First-principles data

SCAN run on InFeO3 (space group P63/mmc), +5.4% shear strain between [0001] and [11-20] finished: DOS near EF (about ±0.2 eV) = 0.257 states/eV per atom, DOS spin polarization near EF = 40.26 %, maximum site-projected spin moment = 4.024 μB
vdW-DF2 run on AgNaBr₂ (space group P3m1) finished: mh* (harmonic average over directions) = 1.281 m₀
GGA-PBEsol run on HfSi₃O₈ (space group P3), at 1.5 GPa finished: mh* (harmonic average over directions) = 2.257 m₀
PET-OMat-S (machine-learned potential) run on AlCuRu (space group F4̄3m) finished: min. optical phonon freq. at Γ (imag. as negative) = 207.5 1/cm
optB88-vdW run on SnSeTe, ultrathin sheet finished: min. optical phonon freq. at Γ (imag. as negative) = 10.53 1/cm
PBE+D3(BJ) run on Al₅InN₃As₃ (space group P3m1), at 4 GPa finished: DOS near EF (about ±0.4 eV) = 0.219 states/eV per atom
GGA-PBEsol run on zirconium germanate (ZrGeO₄) (space group Cmmm) finished: atomic volume = 11.1 Å³ per atom [observed: ZrGeO4 (I41/a): volume 10.41 Å³/atom (diffraction)]
GGA-PBE run on Ni₃Fe₂ (space group R3̄m), -0.75% biaxial strain in the (0001) plane finished: DOS near EF (about ±0.2 eV) = 1.105 states/eV per atom, DOS spin polarization near EF = -57.01 %, maximum site-projected spin moment = 2.462 μB
GGA-PBE run on Sn₂Si₄C₅Ge (space group P3m1), +3% biaxial strain in the (0001) plane finished: (0001) out-of-plane strain = -0.957 %
GGA-PBE run on Cr3Si (space group Pm-3n), +6.75% shear strain between [110] and [001] finished: DOS near EF (about ±0.2 eV) = 0.691 states/eV per atom
rev-vdW-DF2 run on W2SeTe3 (space group P3m1) finished: atomic volume = 24.2 Å³ per atom
SCAN run on zincblende cadmium selenide (space group F4̄3m) finished: atomic volume = 28.7 Å³ per atom [observed: CdSe (P63mc): volume 28.05 Å³/atom (diffraction)]
HSE06@PBE run on Al₂BiLaO₆ (space group I4̄2m) finished: calculated band gap = 3.92 eV
MEAM (force field) run on Ni₆FeMn (space group P4/mmm) finished: second-order elastic constant C44 = 105.6 GPa
GGA-PBEsol run on TiHfCSi (space group Pmn2₁), -1.2% biaxial strain in the (001) plane finished: maximum distance from Ti to its first-shell neighbors = 2.621 angstrom, (001) out-of-plane strain = 0.112 %
rev-vdW-DF2 run on MoWSTe₃ (space group P3m1) finished: atomic volume = 23.3 Å³ per atom
TPSS run on palladium diarsenide (PdAs₂) (space group C2/c) finished: calculated band gap = 0.38 eV
r²SCAN+SOC run on GaAlBi2 (space group P3m1) finished: E_f = 0.04 eV/atom
PET-OMAD-S (machine-learned potential) run on Sr2ZrTiO6 (space group P4/mcc), +1% biaxial strain in the (001) plane finished: atomic volume = 12.9 Å³ per atom
LDA run on AlIn₂As₂Sb (space group Imm2), +1% uniaxial strain along [001] (remark: without LO-TO splitting) finished: ω_max(Γ) = 333 1/cm
r²SCAN run on TaGaBa₂O₆ (space group P4/mmm), +2.4% biaxial strain in the (100) plane finished: ΔE vs. the undeformed cell = 13.42 meV per atom, mean in-plane stress (negative in compression) = 6.415 GPa
GGA-PBEsol run on TiHfGe₂O₈ (space group Pm), +0.8% uniaxial strain along [010] finished: cell parameter a = 6.011 angstrom, b-axis lattice constant = 3.808 angstrom, unit cell dimension c = 8.849 angstrom, calculated density = 4.095 g cm⁻³, mean distance to the closest neighbouring atom = 1.815 angstrom, distance from oxygen to the closest atom in its first coordination shell = 1.745 angstrom
PET-OMat-S (machine-learned potential) run on In₇P₆As (space group Imm2), -1% uniaxial strain along [001] finished: atomic volume = 26.8 Å³ per atom
PBE+D3(BJ) run on VSSe (space group P3m1), +1% biaxial strain in the (0001) plane finished: magnetic moment per atom = 0.27 μB/atom